Within HSE12s, trigonal SrZn<sub>2</sub>Bi<sub>2</sub> (P-3m1, trigonal) is found to have a cell volume per atom of 30 Å^3/atom. Within r²SCAN+D3(BJ)-ATM, rhombohedral Mg<sub>3</sub>Al<sub>2</sub>O<sub>6</sub> (R3m, rhombohedral) is found to have a cell volume per atom of 10 Å^3/atom. Within MACE-MPA-0 (machine-learned potential), trigonal Ta<sub>2</sub>W<sub>2</sub>CN<sub>3</sub> (P3m1, trigonal) is found to have a cell volume per atom of 11 Å^3/atom. SiGe (P3m1) was studied in PET-MAD-S 1.6 (machine-learned potential), where its cell volume per atom equals 21 Å^3/atom. trigonal LiAu<sub>2</sub>ZnAl (P3m1, trigonal) was studied in GGA-PBEsol, where its cell volume per atom equals 17 Å^3/atom. Mg2LaYPd2Si4 (C222) was studied in PET-OMAD-S (machine-learned potential), where its cell volume per atom equals 18 Å^3/atom. Ba2Sr4ZrO8 (I4/mmm) was studied in SevenNet-0 (machine-learned potential), where its cell volume per atom equals 19 Å^3/atom. CdAl4Sb4S (R3m) was studied in HSE06 hybrid DFT, where its cell volume per atom equals 29 Å^3/atom. Within r2SCAN meta-GGA, WMo2 (P-1) (-3% biaxial strain in the (010) plane) is found to have a cell volume per atom of 15 Å^3/atom. ScInAl2N4 (R-3m) (-3.6% biaxial strain in the (0001) plane) was studied in DFT-LDA, where its cell volume per atom equals 9 Å^3/atom. tetragonal Mg<sub>3</sub>RhCu<sub>2</sub> (P4/mmm, tetragonal) was studied in DFT-LDA, where its cell volume per atom equals 14 Å^3/atom. Within r2SCAN meta-GGA, orthorhombic HfTi<sub>2</sub>O (Cmmm, orthorhombic) is found to have a cell volume per atom of 14 Å^3/atom. Within r2SCAN meta-GGA, triclinic MnCoPtNi (P-1, triclinic) is found to have a cell volume per atom of 13 Å^3/atom. monoclinic TiWGeSi<sub>3</sub> (C2, monoclinic) was studied in MS0, where its cell volume per atom equals 14 Å^3/atom. YWN3 (P21/m) was studied in PET-MAD-S 1.6 (machine-learned potential), where its cell volume per atom equals 16 Å^3/atom. Within r²SCAN+rVV10, monoclinic K<sub>2</sub>MgGeSeS<sub>3</sub> (Cm, monoclinic) is found to have a cell volume per atom of 24 Å^3/atom. Within r2SCAN meta-GGA, V2WO8 (Cm) is found to have a cell volume per atom of 13 Å^3/atom. Within r2SCAN meta-GGA, monoclinic In<sub>2</sub>GaAs<sub>2</sub>Sb (Cm, monoclinic) is found to have a cell volume per atom of 29 Å^3/atom. Within GGA-PBEsol, tetragonal Na<sub>2</sub>TlNbO<sub>4</sub> (I-42m, tetragonal) is found to have a cell volume per atom of 16 Å^3/atom. Within SCAN+rVV10, orthorhombic IrAsTe (Pmn2<sub>1</sub>, orthorhombic) (biaxial ε<sub>∥</sub> = +1%, (100) plane) is found to have a cell volume per atom of 20 Å^3/atom. Within vdW-DF2, PdSnTe4 (C2/m) is found to have a cell volume per atom of 33 Å^3/atom. Within HSE06 hybrid DFT, SrCo2As2 (I4/mmm) (remark: doubtful: it relaxed to a cell whose proportions differ from the given one's by over 8%) is found to have a cell volume per atom of 18 Å^3/atom. wolframite-type InVO4 (P2/c) (+0.75% biaxial strain in the (100) plane) was studied in GGA-PBEsol, where its cell volume per atom equals 11 Å^3/atom. Measurements on unstrained InVO4 (Cmcm) find a volume of 13.53 Å³/atom (diffraction). Within GGA-PBEsol, TiPtGe (P-6m2) is found to have a cell volume per atom of 15 Å^3/atom.